crystal; symmetry; system; experiment; method; remark; computed smallest direct gap [eV]
W4S7Se; P3m1; -3% uniaxial strain along [11-20], other dimensions held; -; GFN1-xTB (tight binding); doubtful: it relaxed to a cell whose proportions differ from the given one's by over 8%; 1.624
Cs2PbO3; Cmcm; -; -; DFT-PBE; -; 1.237
WMoSe2Te2; P-6m2; biaxial ε∥ = +1.2%, (0001) plane; -; PBEsol0; -; 1.835
TlGaSe2; I4/mcm; -; -; DFT-HSE06; -; 0.696
Mg5ZnO6; P2/m; -; -; DFT (LDA); -; 3.538
SnGe4SeTe4; Cm; -; -; HSE06@PBE; -; 0.703
cubic AgTaO3; -; biaxial ε∥ = -3%, (001) plane; -; GW (G₀W₀@PBE); -; 3.539
SiSn; P63mc; -; -; GW (G₀W₀@PBE); -; 0.485
Ga2TeSe; R3m; -; GaTe0.5Se0.5 (alloy, monoclinic, C2/m): band gap = 1.8 eV (nanostructure, photoluminescence); DFT (LDA); -; 0.300
β-P4S5; -; -; -; PBE0; -; 4.046
GeZrO4; P21/m; uniaxial [010] strain of -2%; -; HSE06@PBE; -; 5.685
AlBN2; P-6m2; at 1 GPa; -; PBE+D3; -; 2.266